Simulation summary

r²SCAN run on TiAl2 (P21/m, no. 11) finished: density ρ = 3.530 g/cm³, mean NN distance = 2.733 Å, a = 3.953 Å, unit-cell parameter b = 3.773 Å, c-axis lattice parameter = 6.721 Å, interaxial angle β in the conventional cell = 107.1 ° [experiment: TiAl2 (I41/amd): density 3.512 g/cm³ (X-ray density)]
r²SCAN run on TiF3 (Pm-3m, no. 221) finished: lowest optical-branch frequency at the BZ center (negative for an imaginary mode) = 194.3 cm⁻¹
optB88-vdW run on AgIn5 (P4/mmm) finished: DOS within ~0.2 eV of EF = 0.448 states/eV per atom
sX-LDA run on BaSe3 (P-421m), +3.6% uniaxial strain along [100] finished: calculated band gap Eg = 1.35 eV [experiment: unstrained BaSe3 (P-421m): band gap 1.6 eV (powder, optical absorption edge)]